G0W0 with spin-orbit coupling run on K2NiF4-type TiSr2O4 finished: calculated band-gap energy = 4.01 eV [experiment: band gap 3.46 eV (K2MgF4-type layered perovskite, powder, diffuse reflectance spectroscopy)]
HSE06 run on α-Y2Si2O7 finished: calculated lowest direct bandgap = 6.68 eV
r²SCAN run on trigonal CoBaO2 (space group P3_121, No. 152) finished: mass per unit volume = 5.73 g/cc, decomposition energy ΔEd (compound minus competing phases) = 13 meV per atom, atomization energy per atom = 5.12 eV per atom
r²SCAN run on rhombohedral ordered GeTe0.5Se0.5 (space group R-3m, No. 166), (01-12) face (remark: perhaps lowered by a distortion) finished: specific surface energy = 0.17 J m-2